Computed values

- Ca2FeO3Cl (P4/nmm, tetragonal): SCAN (remark: doubtful: it includes the strain energy of another functional's geometry) formation enthalpy -2.63 eV atom⁻¹
- Li2CaAg2Bi2 intermetallic (R-3m, rhombohedral): r2SCAN formation enthalpy -0.51 eV atom⁻¹
- In2Ga5N7 (R3m): MACE-MPA-0 (machine-learned potential) formation enthalpy -0.30 eV atom⁻¹
- C3H9ISn (P21/m, monoclinic): rVV10 formation enthalpy -0.21 eV atom⁻¹
- AuCuIn2Se2Te2 (C2): PBEsol formation enthalpy -0.24 eV atom⁻¹
- LaBiTe (lanthanum bismuth telluride) (P4/nmm, tetragonal): r2SCAN formation enthalpy -1.43 eV atom⁻¹
- calcium manganite (Cmcm, orthorhombic): vdW-DF2 (remark: doubtful: it includes the strain energy of another functional's geometry) formation enthalpy -2.50 eV atom⁻¹ [experimental value: CaMnO3 (Pnma): formation enthalpy = -1238 kJ/mol (powder)]
- YSc2Te3 (yttrium scandium telluride) (P-3m1, trigonal): r2SCAN formation enthalpy -1.36 eV atom⁻¹
- In3Ga2Sb4As (I-4m2, tetragonal): LDA (remark: doubtful: it includes the strain energy of another functional's geometry) formation enthalpy -0.10 eV atom⁻¹
- RbMgNaTe2 (I-4m2): PBEsol formation enthalpy -0.91 eV atom⁻¹
- Zr4VC3N2 (R-3m): PBEsol formation enthalpy -1.26 eV atom⁻¹
- BaOsGeO6 (P312): r2SCAN formation enthalpy -1.86 eV atom⁻¹
- Mo2WIr3AlGe2 (Pm, monoclinic): r2SCAN formation enthalpy -0.07 eV atom⁻¹
- ZrTe2O6 (P-3m1, trigonal): rev-vdW-DF2 formation enthalpy -1.89 eV atom⁻¹
- ZrTi3Co2Ge2 (zirconium titanium cobalt germanide) (Pm, monoclinic): PET-OMat-S (machine-learned potential) formation enthalpy -0.53 eV atom⁻¹
- PbCdSnTe3 (lead cadmium tin telluride) (P3m1, trigonal): HSE06 (remark: doubtful: it includes the strain energy of another functional's geometry) formation enthalpy -0.37 eV atom⁻¹
- BaPdSe3 (barium palladium selenide) (P63/mmc, hexagonal): N12 formation enthalpy -0.82 eV atom⁻¹
- Zn4SiGeO8 (C2/m, monoclinic): PBEsol formation enthalpy -1.82 eV atom⁻¹
- Ta5WRu4 intermetallic (P4/mmm, tetragonal): PET-OMat-S (machine-learned potential) formation enthalpy -0.28 eV atom⁻¹
- MnPt4Fe5 intermetallic (P4/m, tetragonal): PBEsol (remark: doubtful) formation enthalpy -0.12 eV atom⁻¹
- MgIn2AlSn2 intermetallic (Ibam, orthorhombic): optB88-vdW (remark: doubtful: it includes the strain energy of another functional's geometry) formation enthalpy 0.00 eV atom⁻¹
- Y4BiS3 (yttrium bismuth sulfide) (I4/mmm, tetragonal): r2SCAN formation enthalpy -1.88 eV atom⁻¹
- Fe2WMoS8 (iron tungsten molybdenum sulfide) (Imm2, orthorhombic): MACE-MPA-0 (machine-learned potential) (remark: doubtful: it includes the strain energy of another functional's geometry) formation enthalpy -0.50 eV atom⁻¹
- ZrPdGa intermetallic (P63/mmc, hexagonal): OFR2 formation enthalpy -0.76 eV atom⁻¹
- cobalt disilicide (I4/mcm, tetragonal): OFR2 formation enthalpy -0.30 eV atom⁻¹ [experimental value: CoSi2 (Fm-3m): formation enthalpy = -24.6 kcal/mol (298 K)]
- iron(III) selenide (R-3, rhombohedral): r2SCAN (remark: doubtful: it includes the strain energy of another functional's geometry) formation enthalpy -0.14 eV atom⁻¹
- ordered In0.4Ga0.6As (Cm, monoclinic): PBEsol+D3 (remark: doubtful: it includes the strain energy of another functional's geometry) formation enthalpy -0.26 eV atom⁻¹
- MoTiCSi (R3m): LDA (remark: doubtful: it includes the strain energy of another functional's geometry) formation enthalpy -0.48 eV atom⁻¹
- LaAg2Cd2 (I4/mmm): PBEsol formation enthalpy -0.16 eV atom⁻¹
- MgPd4Cu4 intermetallic (I4/mmm, tetragonal): PBEsol formation enthalpy -0.21 eV atom⁻¹
- Li2HAsS4 (P1): MACE-MPA-0 (machine-learned potential) formation enthalpy -0.54 eV atom⁻¹
- Sc2CrCu9 intermetallic (P4/mmm, tetragonal): mBEEF (remark: doubtful: it includes the strain energy of another functional's geometry) formation enthalpy 0.01 eV atom⁻¹